NiSiP2 (space group Ima2) was studied in r2SCAN, where its cell volume per atom equals 16.7 Å3/atom.
C2H5PO2 (space group P1) (under an applied pressure of 4 GPa) was studied in LDA, where its cell volume per atom equals 7.4 Å3/atom.
Fe3In4 (space group C2/m) was studied in r2SCAN, where its cell volume per atom equals 19.4 Å3/atom.
BaSrLaTaO6 (space group Cm) (uniaxial strain ε = -3% along [001]) was studied in MACE-MPA-0 (machine-learned potential), where its cell volume per atom equals 15.9 Å3/atom.
Within PET-OMat-S+D3(BJ) (machine-learned potential), H6VO3F3 (space group R3m) (under an applied pressure of 6 GPa) is found to have a cell volume per atom of 8.2 Å3/atom.
Within PBEsol, InScS2 (space group P2) is found to have a cell volume per atom of 21.6 Å3/atom.
Within PET-OMat-S (machine-learned potential), Pb4SrTe5 (space group R-3m) (+1.6% biaxial strain in the (0001) plane) is found to have a cell volume per atom of 36.6 Å3/atom.
Within WC, Al2STe2 (space group Imm2) is found to have a cell volume per atom of 28.3 Å3/atom.
Measurements on TiO2 (P42/mnm) find a volume of 10.41 Å³/atom (diffraction). Within rigid-ion Morse (force field), titanium dioxide (space group Cmc2_1) is found to have a cell volume per atom of 23.3 Å3/atom.
CoNiGeSi (space group Pm) (-0.5% isotropic strain within the (001) plane) was studied in MACE-MPA-0 (machine-learned potential), where its cell volume per atom equals 12.5 Å3/atom.
Within r2SCAN+rVV10+SOC, La2Cu2AlInGa4 (space group Pmm2) is found to have a cell volume per atom of 19.6 Å3/atom.
Within SevenNet-l3i5+D3(BJ) (machine-learned potential), C20H12Cl2N4O4 (space group Cc) is found to have a cell volume per atom of 10.4 Å3/atom.
carbon disulfide (space group Pbcn) was studied in HSE06+D3, where its cell volume per atom equals 30.3 Å3/atom.
Within HSE06+D3, C2H4FNS (space group P-1) (under an applied pressure of 2 GPa) is found to have a cell volume per atom of 10.1 Å3/atom.
Within PET-OMat-S (machine-learned potential), LiNbCoAl (space group P4/nmm) is found to have a cell volume per atom of 13.9 Å3/atom.
Pb5Ge3O8 (space group I4mm) was studied in r2SCAN, where its cell volume per atom equals 17.8 Å3/atom.
MgHf2Ni4Al (space group P-3m1) (-0.5% isotropic strain within the (10-10) plane) was studied in PBEsol, where its cell volume per atom equals 14.3 Å3/atom.
Within PBEsol, TaVIr2 (space group P4/mmm) (P4/mmm ordering, 100% unlike pairs) is found to have a cell volume per atom of 14.6 Å3/atom.
HfTi2SnS8 (space group P3m1) (under an applied pressure of 1 GPa) was studied in MACE-MPA-0+D3(BJ) (machine-learned potential), where its cell volume per atom equals 20.0 Å3/atom.
Within SevenNet-0 (machine-learned potential), NbMn2Fe (space group P4/mmm) is found to have a cell volume per atom of 12.6 Å3/atom.
Ca2CdPBi (space group Cmc2_1) (uniaxial strain ε = -1.5% along [100]) was studied in r2SCAN, where its cell volume per atom equals 27.0 Å3/atom.
Within r2SCAN, Pd3Pt2Ni3 (space group R3m) (under an applied pressure of 12 GPa) is found to have a cell volume per atom of 13.0 Å3/atom.
Pd8AgAu (space group P2/m) was studied in SevenNet-0 (machine-learned potential), where its cell volume per atom equals 15.9 Å3/atom.
Within PBEsol, CrCo3 (space group Pm-3m) is found to have a cell volume per atom of 10.1 Å3/atom.